crystal  space group  case  observed  functional  remark  result
CoMnO3  R-3  -  -  PBE+U  -  largest spin moment on one atom 2.960 μB
kutnohorite CaMnC2O6  -  -  -  B3LYP  -  largest spin moment on one atom 4.573 μB
Na3Li2FeO4  Pmn21  -  -  r²SCAN  -  largest spin moment on one atom 3.920 μB
RuZrCrN3  I4mm  using the HfZrCrN3 cell parameters  -  GGA-PBE  doubtful: differences from other cells or methods may come from unequal k-meshes, smearings or other settings  largest spin moment on one atom 2.298 μB
BaSrFeBiO6  F-43m  at 6 GPa  -  HSE  not the ground state  largest spin moment on one atom 3.089 μB
Mg3Ni2O6  R-3c  -  -  PBE+U  -  largest spin moment on one atom 1.750 μB
skutterudite EuRu4P12  -  -  -  HSE  -  largest spin moment on one atom 6.671 μB
VTi3O8  C222  -  -  GGA-PBE  -  largest spin moment on one atom 0.721 μB
IrMn  P4/mmm  uniaxial [110] strain of -1.5%  -  DFT-LDA  doubtful  largest spin moment on one atom 0.721 μB
CoCl2  -  2D sheet  -  HSE03  -  largest spin moment on one atom 2.648 μB
CsK2Co2F9  P63/mmc  -  -  PBE+U  -  largest spin moment on one atom 3.230 μB
NaNiAs3O9  P-6c2  -  -  PBE+U  -  largest spin moment on one atom 1.820 μB
NiAs2O6  P-31m  -  ordered moment 2.11 μB (for Ni)  RPBE  -  largest spin moment on one atom 1.638 μB
Co7Si4  P-6m2  spins alternating (11-20) planes  -  DFT-LDA  -  largest spin moment on one atom 0.673 μB
α-BiFeO3  -  -  ordered moment 3.9 μB (for Fe, give or take 0.2, including the spin that spreads onto neighbouring oxygen, at 5 K, by inelastic neutron scattering, on a single crystal)  MS2  -  largest spin moment on one atom 2.147 μB
cubic CaVO3  Pm-3m  under 3 GPa pressure  -  r²SCAN  doubtful  largest spin moment on one atom 0.923 μB
RbCoGaF6  Imma  -  -  r²SCAN  -  largest spin moment on one atom 2.760 μB
CoZn3V8O16  P1  -  -  PBE+U  -  largest spin moment on one atom 2.660 μB
La2FeCoO6  P-1  -  -  LAK  -  largest spin moment on one atom 4.012 μB
Na2MgCoF7  Imma  -  -  r²SCAN  -  largest spin moment on one atom 3.250 μB
lithium niobate-type TiFeO3  -  -  TiFeO3 (R-3): ordered moment 4 μB (for Fe, approximate, neutron diffraction)  TPSS  -  largest spin moment on one atom 3.444 μB
Zn2NiO3  P-3m1  -  -  r²SCAN+rVV10  -  largest spin moment on one atom 1.630 μB
cubic perovskite RbMnF3  -  (001)-plane biaxial strain: +1%  -  GGA-PBEsol  -  largest spin moment on one atom 4.089 μB; energy relative to the unstrained cell 1.009 meV/atom; mean in-plane stress, positive in tension 1.156 GPa
MgCuGaAl3O8  R3m  -  -  GGA-PBEsol  -  largest spin moment on one atom 0.604 μB
BaSr3Mn4O12  P-6m2  -  -  r²SCAN  -  largest spin moment on one atom 2.760 μB
CaMn3Pt4O12  Immm  -  -  r²SCAN  -  largest spin moment on one atom 4.280 μB
Ba4Mg3NiF16  Cm  -  -  PBE+U  -  largest spin moment on one atom 1.840 μB
CaMn2As2  P-3m1  (0001)-plane biaxial strain: -2%  -  rSCAN  -  largest spin moment on one atom 3.965 μB
CrMnV2O8  C2/m  -  -  r²SCAN  -  largest spin moment on one atom 3.730 μB
BaNiF4  Cmc21  uniaxial [100] strain of -1.5%  unstrained BaNiF4 (Cmc21): ordered moment 2 μB (for Ni, approximate; moments along b axis)  LAK  -  largest spin moment on one atom 1.785 μB
NaFeO2  C2/m  (001)-plane biaxial strain: +2%  unstrained NaFeO2 (β, Pna21): ordered moment 4.2 μB (for Fe, 290 K)  r²SCAN  -  largest spin moment on one atom 4.060 μB
Ni3Cu4  C2/m  uniaxial [010] strain of +1.5%  -  GGA-PBEsol  -  largest spin moment on one atom 0.101 μB; energy relative to the unstrained cell 1.307 meV/atom; uniaxial stress, positive in tension 2.748 GPa